DFT results

formula & symmetry & system & method & remark & result & experiment \\
\hline
MgSnGeO5 & C2/c, monoclinic & - & vdW-DF-cx & - & computed lowest direct bandgap 2.124 eV & - \\
CS14 & R-3m, rhombohedral & - & HSE06+D3 & - & average volume per atom 27.9 Å3/atom & volume = 25.30 Å³/atom (diffraction) \\
thoreaulite (Ta2SnO6) & - & (010)-plane biaxial strain: -1.5% & DFT-HSE06 & - & lattice constant a 17.02 Å; b lattice parameter 4.927 Å; lattice parameter c 5.483 Å; mass per unit volume 8.335 g/cm^3; mean nearest-neighbour distance 1.927 Å; smallest first-neighbour distance of oxygen 1.864 Å & - \\
C6H10O3 & P32, trigonal & - & rVV10 & doubtful: two programs disagree under rVV10 & average volume per atom 8.3 Å3/atom & volume = 8.81 Å³/atom (180 K, diffraction) \\
Ca3Ga4Pb2 & C2/m, monoclinic & - & PET-OMat-S (machine-learned potential) & - & average volume per atom 25.8 Å3/atom & - \\
B3AlN3As & Pmm2, orthorhombic & - & GFN1-xTB (tight binding) & - & lowest q = 0 optical phonon frequency ν_opt (minus sign if imaginary) -36.95 1/cm & - \\
MgCdSSe & R3m, rhombohedral & +0.75% uniaxial strain parallel to [0001] & DFT-r2SCAN & - & average volume per atom 25.8 Å3/atom & - \\
K2NaLiPbO4 & Cm, monoclinic & - & DFT-r2SCAN & - & ΔEf -1.48 eV per atom & - \\
Sc2AsSb & P4/mmm, tetragonal & - & AM05 & - & average volume per atom 22.2 Å3/atom & - \\
Ca2ZnNSb & P21/m, monoclinic & in the unit cell of Sr2ZnNSb & MGGAC & - & computed VBM–CBM gap 0.97 eV & - \\
BaBe2ZnB2O6F2 & P-3, trigonal & - & RPA@r²SCAN & - & ΔEf -2.99 eV per atom & - \\
PbSnZn2Se4 & R3m, rhombohedral & - & DFT-PBEsol & - & average volume per atom 22.5 Å3/atom & - \\